Calculated properties

* orthorhombic Cs2P2SO5 (Imm2), -2% biaxial strain in the (001) plane: DFT (r2SCAN) mean atomic volume 23.2 Å3/atom
* orthorhombic MgV2O5 (Cmcm): DFT (r2SCAN) length of lattice vector a 3.665 angstrom, lattice parameter b 10.01 angstrom, lattice constant c 11.00 angstrom, theoretical density 3.394 g cm⁻³, average nearest-neighbor distance 1.799 angstrom; vs experimental value: a = 3.692 Å (X-ray diffraction, on the paper's own axes)
* zincblende MgSe, +0.75% biaxial strain in the (111) plane: hybrid DFT (HSE06) mean atomic volume 26.5 Å3/atom
* monoclinic La2CoRh2Ni (C2/m), +0.8% uniaxial strain along [010]: TM calculated energy band gap 0.00 eV
* monoclinic PdNb2S4Se2 (C2/m), -1% uniaxial strain along [010]: HSE06+D3(BJ) calculated energy band gap 0.00 eV
* γ′-TiCo3, +1.5% biaxial strain in the (001) plane: MEAM (force field) E_strain 4.624 meV per atom, average in-plane stress (σ_xx + σ_yy)/2 (tensile > 0) 4.157 GPa
* orthorhombic BaAg2VS4 (I222): DFT (r2SCAN) (remark: without LO-TO splitting) ω_max(Γ) 420 cm⁻¹
* monoclinic Sc4GeSe2Te (P2/m): DFT (r2SCAN) lowest zone-center optical phonon frequency (negative if imaginary) 84.63 cm⁻¹
* rhombohedral W4Pt (R-3m): DFT (r2SCAN) basal-plane ρ_e-ph at 300 K 45.99 μΩ·cm, ρ_c (phonon-limited, 300 K) 26.46 μΩ·cm, electron-phonon mass enhancement parameter λ 0.650, electron mean free path at 300 K 3.242 nm
* cubic PbNbO3 (Pm-3m): DFT-PBEsol bulk modulus K 196 GPa
* monoclinic Cs2RbKF4 (P2/m): WC (remark: doubtful) directionally averaged hole effective mass (harmonic mean) 2.690 m0
* hexagonal Au5In (P-62m): DFT-PBEsol (remark: without LO-TO splitting) ω_max(Γ) 151 cm⁻¹
* trigonal Hf2C (P-31m): rSCAN mean atomic volume 16.0 Å3/atom
* monoclinic ZrSn2Se6 (C2/m): HISS calculated energy band gap 0.98 eV
* InBiTa2O8 (P-1), -0.8% biaxial strain in the (001) plane: hybrid DFT (HSE06) length of lattice vector a 5.318 angstrom, lattice parameter b 7.543 angstrom, lattice constant c 7.682 angstrom, theoretical density 8.920 g cm⁻³, average nearest-neighbor distance 1.973 angstrom, shortest Bi–X distance (X in the first shell) 2.198 angstrom
* Cu (Fm-3m): PET-OMAD-S (machine-learned potential) longitudinal sound speed in the polycrystalline material 4.869 km/s, transverse sound velocity v_t of the polycrystalline aggregate 2.354 km/s, Debye temperature from elastic constants 350.8 K; vs experimental value: longitudinal speed of sound = 5010 m/s (298 K, rolled), transverse speed of sound = 2325 m/s (fcc), Debye temperature = 320 K (calorimetric)
* KMgBiCl6 (P312): DFT-PBEsol bulk modulus K 15 GPa
* trigonal Ga3AlN3P (P3m1): MACE-MPA-0 (machine-learned potential) elastic stiffness coefficient c44 57.92 GPa, Poisson's ratio ν_H in the Hill approximation 0.266, Vickers hardness (empirical model) 9.764 GPa, longitudinal sound speed in the polycrystalline material 6.483 km/s, transverse sound velocity v_t of the polycrystalline aggregate 3.658 km/s, Debye temperature from elastic constants 511.6 K
* monoclinic Hf2ZrTiS8 (Pm): GLLB-SC (remark: doubtful) electron effective mass 0.76 m0
* tetragonal Ag2Zn (I4/mmm), +2.4% biaxial strain in the (100) plane: MACE-MPA-0 (machine-learned potential) (remark: doubtful: it relaxed to a cell whose proportions differ from the given one's by over 8%; without LO-TO splitting) ω_max(Γ) 144 cm⁻¹
* orthorhombic CaCO3 (Imm2): rMS-RPBEl formation energy from the elements -2.10 eV atom⁻¹; vs experimental value: CaCO3 (R-3c): formation enthalpy = -1207.6 kJ/mol (298 K)
* CoNiAu2Sn8 (I4/mmm): DFT-PBEsol density of states N(E) averaged over approximately E_F ± 0.4 eV 0.493 states/eV per atom, highest Γ-point phonon frequency of the simulation cell 167.1 cm⁻¹, CoAuSn4–NiAuSn4 mixing energy (P4/mmm endmembers as reference) -1.948 meV per atom
* tetragonal LiTaN2 (I-42d): DFT-PBEsol elastic stiffness coefficient c33 150.8 GPa, elastic stiffness coefficient c44 59.14 GPa, Poisson's ratio ν_H in the Hill approximation 0.267, longitudinal sound speed in the polycrystalline material 4.441 km/s, transverse sound velocity v_t of the polycrystalline aggregate 2.503 km/s, Debye temperature from elastic constants 353.0 K
* 2H-YCuO2 (P63/mmc): DFT-PBEsol mean atomic volume 15.1 Å3/atom
* MgCd2S3 (P-3m1): r2SCAN+D3(BJ) mean atomic volume 19.1 Å3/atom
* monoclinic ZnPb5Se6 (C2/m): DFT (LDA) (remark: doubtful) electron effective mass 0.17 m0
* hexagonal ScRbO2 (P63/mmc): DFT-PBEsol (remark: doubtful) mean clamped-ion dielectric constant 4.153, direction-averaged n(0) 2.038
* hexagonal WC (P-6m2), +3% biaxial strain in the (11-20) plane: OFR2 calculated energy band gap 0.00 eV; vs experimental value: unstrained WC (P-6m2): band gap = 0 eV (a metal, no gap)
* Ga2Al2P3Sb (Cmm2): GFN1-xTB (tight binding) mean atomic volume 22.9 Å3/atom
* trigonal ScGaAl2N4 (P3m1): DFT-PBEsol mean atomic volume 11.6 Å3/atom
* monoclinic Ta5Co (C2/m): DFT-PBEsol bulk modulus K 218 GPa
* monoclinic Ca2ZrSnN4 (P2/m): DFT-PBEsol (remark: doubtful) static relative permittivity 65.5